DFT results

According to PW91, Ni<sub>4</sub>Au<sub>5</sub>Sn<sub>3</sub> (P3m1) has a calculated band gap of 0.00 eV.
At the HSE03 level, BiLaO3 (R3c) (at 5 GPa) shows a calculated band gap of 4.17 eV.
According to r²SCAN, zincblende ZnS (F-43m) has a bulk modulus of 77 GPa. Measurements on it find a bulk modulus of 76.9 GPa (sphalerite).
According to WC, ScIn<sub>2</sub>GaN<sub>4</sub> (P3m1) has a hole mass (harmonic mean over directions) of 0.630 m_e.
According to LDA, TiMoN<sub>2</sub> (Pmm2) has a formation energy of -1.52 eV/atom.
According to SevenNet-l3i5 (machine-learned potential), CdGeAs2 (Aem2) has a bulk modulus of 48 GPa. Experiment gives CdGeAs2 (I-42d) a bulk modulus of 70 GPa.
At the r²SCAN level, Li<sub>3</sub>In<sub>2</sub>Bi<sub>2</sub> (C2/m) shows a density of states within about 0.2 eV of the Fermi level of 0.271 states/eV per atom.
According to GGA-PBEsol, Al<sub>2</sub>BP<sub>3</sub> (P3m1) has a calculated band gap of 0.81 eV.
At the LDA level, Sn4SiGe5 (Imm2) (+3% biaxial strain in the (001) plane, other dimensions held) shows a density of states within about 0.2 eV of the Fermi level of 0.070 states/eV per atom, an energy relative to the unstrained cell of 18.62 meV/atom and a mean in-plane stress, positive in tension of 3.582 GPa.
At the GGA-PBE level, Mo<sub>4</sub>Co<sub>3</sub>Ni<sub>5</sub>Sn<sub>4</sub> (P-43m) shows a formation energy of 0.12 eV/atom.
At the GGA-PBEsol level, In<sub>3</sub>AlP<sub>3</sub>Sb (Pmm2) shows a density of 4.651 g/cm³, a mean distance to the nearest neighbour of 2.492 Å, a lattice constant a of 4.215 Å, a lattice constant b of 8.358 Å, a lattice constant c of 5.940 Å and a mean distance from the P site to its 4 nearest neighbours of 2.532 Å.
At the PET-OMat-S (machine-learned potential) level, GeSn<sub>5</sub>N<sub>8</sub> (I-4) shows a volume of 14.7 Å³/atom.
At the CHGNet 0.3.0 (machine-learned potential) level, tetragonal WO<sub>3</sub> (P4/ncc) (uniaxially strained by +3% along [110]) (remark: doubtful) shows an energy relative to the unstrained cell of 19.01 meV/atom and a uniaxial stress, positive in tension of 14.52 GPa.
According to GGA-PBEsol, MnFe<sub>2</sub>Pd<sub>4</sub>Ni<sub>5</sub> (P4mm) (ε<sub>biax</sub> = -3.6% in the (110) plane, all other strains zero) (remark: doubtful) has an energy relative to the unstrained cell of 53.59 meV/atom.
At the r²SCAN level, HfZr (P-6m2) (biaxial ε<sub>∥</sub> = -1.5%, (0001) plane) (remark: doubtful) shows an energy relative to the unstrained cell of 6.622 meV/atom.
According to GGA-PBEsol, SrZrSb<sub>2</sub> (R-3m) (lattice fixed to that of SrZrBi<sub>2</sub>) has a mean distance to the nearest neighbour of 3.062 Å and a mean distance from the Sb site to its 6 nearest neighbours of 3.154 Å.
At the PBE+U level, NaCuNiO<sub>2</sub> (Pnma) shows a volume of 12.6 Å³/atom.
At the PET-OMAD-S (machine-learned potential) level, tetragonal SrC<sub>2</sub> (I4/mmm) (uniaxially strained by -1.5% along [110]) shows a volume of 18.2 Å³/atom. In experiments on unstrained SrC2 (I4/mmm), the volume is 19.09 Å³/atom (diffraction).
At the GGA-PBE level, C15 LaPt2 (Fd-3m) shows a bulk modulus of 154 GPa.
At the WC level, MoRuSi (F-43m) (remark: doubtful) shows a density of states within about 0.2 eV of the Fermi level of 0.129 states/eV per atom.
At the MS2 level, CePb2TaO6 (R3) shows a net magnetic moment of 0.10 μB/atom.
According to r²SCAN, Mo<sub>2</sub>Ru<sub>3</sub> (R-3m) (biaxial ε<sub>∥</sub> = +2%, (10-10) plane) has a density of states within about 0.2 eV of the Fermi level of 1.175 states/eV per atom.
According to PET-OMat-S (machine-learned potential), MgPt (P2<sub>1</sub>3) has a formation energy of -0.71 eV/atom. In experiments on MgPt (P213), the formation enthalpy is -157 kJ/mol (give or take 0.022, at 298 K, by solution calorimetry).
At the LDA level, BaSrTi<sub>2</sub>O<sub>6</sub> (Fm-3m) (remark: doubtful: the cells may differ in a second way, such as a distortion that only some of them made, so their differences needn't come from the stated change) shows a volume of 11.9 Å³/atom.